Compound & Symmetry & Method & Cell volume per atom [Å^3/atom] & experiment \\
\hline
NbPdGe & No. 62 & r2SCAN & 16 & - \\
InW$_2$O$_2$F$_6$ & No. 8 & r²SCAN+U & 15 & - \\
Ba$_2$Mg$_3$In$_4$ & No. 64 & r2SCAN & 30 & - \\
InGaSn & Fmmm & r2SCAN & 24 & - \\
C$_{17}$H$_{38}$N$_4$O$_3$ & No. 1 & r²SCAN+rVV10 & 8 & - \\
Rb3UPu2Te6 & C2/m & r²SCAN+rVV10 & 39 & - \\
In$_2$PuCl$_6$ & No. 14 & r²SCAN+U & 33 & - \\
Y6Co2Au & Immm & r2SCAN & 25 & - \\
ScRu$_2$Si & No. 63 & r2SCAN & 15 & - \\
Ca$_3$C$_3$Se & No. 1 & r2SCAN & 18 & - \\
K$_2$CuSi$_4$O$_{10}$ & No. 11 & r²SCAN+U & 14 & volume = 14.14 Å³/atom (diffraction) \\
TlAlI$_4$ & No. 14 & r²SCAN+rVV10 & 41 & - \\
TlCdMoF$_7$ & No. 63 & r²SCAN+U & 16 & - \\
TbDyO$_2$(CN$_2$) & No. 156 & r2SCAN & 14 & - \\
Ca$_2$Sn$_2$As$_3$ & No. 12 & r²SCAN+rVV10 & 27 & - \\
Rh2Ir2Pt & P-3m1 & r2SCAN & 14 & - \\